Computed values

formula	symmetry	system	theory	remark	result	experiment
ordered Ge₀.₂₅Si₀.₇₅	P4̄m2	shear strain of +1.5% between the [110] and [001] directions	PBEsol	without LO-TO splitting	top zone-centre optical mode 487 cm^-1	Ge0.25Si0.75 (diamond-type random alloy, Fd-3m): highest zone-centre phonon 502 cm⁻¹ (film, 300 K, Raman scattering)
rock-salt ZnO	Fm-3m	at 6 GPa	WC	-	effective mass of electrons 0.20 m0	ZnO (phase not stated) at ambient pressure: electron mass 0.27 m_e (4 K)
WTiC₂	P4̄m2	-	PBEsol	-	DOS near E_F (about ±0.2 eV) 0.445 states/eV per atom; mean Fermi speed 4.839 10⁵ m/s; unscreened plasma energy averaged over polarisation directions 4.848 eV; bare in-plane plasma frequency ω_p,ab 5.213 eV; free-carrier plasma energy in the c direction 4.021 eV; direction-averaged ρλ 10.97 10⁻¹⁶ Ω m²	-
Pt₂CuAl	I4̄m2	-	PBEsol	doubtful	mean Fermi speed 6.562 10⁵ m/s	-
Si₂GeC	P4̄m2	-	GFN1-xTB (tight binding)	doubtful: the cell and its end members may not have kept one structure	energy of mixing ΔE_mix (reference states: SiC and SiGe, both in space group F4̄3m) 196.1 meV atom⁻¹	-
defect chalcopyrite HgAl₂Se₄	-	-	PBEsol	-	volume per atom 25.3 A^3/atom	volume 24.99 Å³/atom (diffraction)
LiBaAs	P6₃/mmc	-	PBEsol	-	volumetric mass density 4.605 g/cc; average nearest-neighbour interatomic distance 2.908 angstrom; lattice parameter a 4.592 angstrom; unit-cell parameter c 8.657 angstrom; mean As-site bond distance (CN = 3) 2.651 angstrom	-
perovskite-type YRh3B	Pm-3m	-	PBEsol	-	DOS near E_F (about ±0.2 eV) 0.684 states/eV per atom; Hill-averaged shear modulus G_H 97.04 GPa; VRH Young's modulus 251.1 GPa; c11 384.3 GPa; c12 112.2 GPa; c44 77.19 GPa	-